Computed values

orthorhombic lithium magnesium nitride by HSE => computed Eg^dir 3.49 eV [lab value: LiMgN (alloy, Fm-3m): band gap = 3.3 eV]
HfGeF8 [Cccm] by r2SCAN+rVV10 => magnetic moment 0.0 μB/atom
Pt2Li7As3 [P-3m1] by r²SCAN => heat of formation -0.7 eV/atom
RbZnBe3F9 [P-6c2] by r²SCAN => heat of formation -3.3 eV/atom
ZnNa2F4 [Fd-3m] by r²SCAN => calculated density 3.43 g cm⁻³, formation energy ΔEcp relative to the most competing phases 43 meV per atom, cohesive energy Ec 3.80 eV/atom
GaPdCsSe3 [Cmcm] by r²SCAN => mean atomic volume 35 Å3/atom
CrNiRbF6 [P4_2/mmc] by r²SCAN => heat of formation -2.8 eV/atom
AlGaPoTe4 [I-4] by HSE06 with spin-orbit coupling => computed Eg 1.4 eV